optPBE-vdW predicts that TaMoAsBi (Imm2) has a calculated energy gap of 0.00 eV.
r²SCAN gives Hf2SnO (Fdd2) (under an applied pressure of 8 GPa) an atomic volume of 17.3 Å3/atom.
r2SCAN+rVV10 gives Co2AlPb2 (P-3m1) a formation energy per atom of 0.24 eV/atom.
SevenNet-l3i5 (machine-learned potential) predicts that ScGaAl2N4 (P1) has an energy relative to the Pm ordering with 46% unlike pairs of -6.013 meV per atom.
HSE gives Al3B2As5 (Imm2) a calculated energy gap of 1.40 eV.
r²SCAN gives LaLiCu2Ni2 (P-3m1) an atomic volume of 15.7 Å3/atom.
BLYP predicts that YGe2 (I4_1/amd) ((001) in-plane biaxial strain of +1%) has a density of states within about 0.2 eV of the Fermi energy of 0.343 states/eV per atom.
GGA-PBEsol gives CdZnAsH (R-3m) an atomic volume of 16.2 Å3/atom.
GGA-PBEsol gives Mg3P2O8 (Cmce) ((001) in-plane biaxial strain of -1%) an atomic volume of 9.7 Å3/atom. Experiment gives unstrained Mg3P2O8 (P21/c) a volume of 12.18 Å³/atom (diffraction).
DFT-LDA gives B2 PdIn (ε_biax = +3.6% in the (110) plane, all other strains zero) a density of states within about 0.2 eV of the Fermi energy of 0.385 states/eV per atom, a Fermi-surface average of vF of 9.240 10⁵ m/s, a strain energy of 39.17 meV per atom and a mean in-plane stress σ∥ (positive = tensile) of 9.108 GPa.
r2SCAN+D3(BJ) predicts that In2TeSe (P3m1) (P3m1 order with 17% unlike pairs) has a harmonic average of the effective mass of holes over crystal directions of 0.168 m0 and an energy relative to the P-6m2 ordering with 33% unlike pairs of 0.190 meV per atom.
GGA-PBEsol predicts that SrMg5 (P6/mmm) has a density of states within about 0.2 eV of the Fermi energy of 0.566 states/eV per atom.
GGA-PBEsol gives Al4SiC4 (P63mc) (at 1.5 GPa) an electron effective mass m* of 0.32 m0.
HSE gives BeHg4Te5 (I-4) (+1.6% biaxial strain in the (001) plane) a calculated energy gap of 0.54 eV.
MACE-MPA-0 (machine-learned potential) gives Li5Ge (R32) (remark: doubtful: the cell is unstable against strain in DFT) a G_VRH of 8.82 GPa, a VRH Young's modulus of 23.70 GPa, an elastic stiffness constant C11 of 35.37 GPa, an elastic stiffness constant C12 of 28.60 GPa, an elastic stiffness constant C13 of 9.15 GPa and an elastic stiffness constant C33 of 63.90 GPa.
GGA-PBEsol gives Hf4CN3 (Cmmm) a formation energy per atom of -1.77 eV/atom.